ScGa2 [Imma] by r2SCAN meta-GGA => magnetic moment per atom 0.0 μB/atom
rhombohedral Au12Pd5Ca2 [R-3m, rhombohedral] by r2SCAN meta-GGA => E_form -0.3 eV per atom
(011) orthorhombic Pd6Si surface [Cmcm, orthorhombic] by r2SCAN meta-GGA (remark: perhaps lowered by a distortion) => E_surf 1.6 J/m²
Ag2Al2Te3S [C2] by derived from a search for surface states (r²SCAN+rVV10) (remark: may differ on a face or cut of like energy) => surface-to-bulk band gap ratio (semilocal DFT) 100 %
orthorhombic MnMoB2 [Amm2, orthorhombic] by r2SCAN meta-GGA => magnetic moment per atom 0.0 μB/atom
tetragonal CuNi9Fe2 [P4/mmm, tetragonal] by r2SCAN meta-GGA => E_form -0.1 eV per atom
tetragonal V5Ba2O9 [P4/mmm, tetragonal] by DFT (PBEsol) => crystallographic density Dx 6.32 g/cm^3, signed distance to the hull of all other phases (positive above) -1 meV/atom, density of states at the Fermi level 0.29 per eV per atom
AlCr3C2 MAX phase, non-spin-polarized by r2SCAN meta-GGA => E_form 0.0 eV per atom
tetragonal barium molybdate, Cl_i by the study of a defect (r²SCAN, against HSE06's band edges) => mid-gap defect formation energy in the most favourable chemical-potential limit 2.29 eV, interstitial formation energy at mid-gap (elemental reference) 1.09 eV
(111) tetragonal Al24Ti7Sc surface [P4/mmm, tetragonal] by r2SCAN meta-GGA => E_surf 1.6 J/m²
orthorhombic TaCuS3 [Pnma, orthorhombic] by HSE06 hybrid DFT => theoretical Eg 1.1 eV [measured: band gap = 1.24 eV (photoluminescence)]
orthorhombic SnLa2S5 [Pbam, orthorhombic] by DFT (PBEsol) => bulk modulus B 82 GPa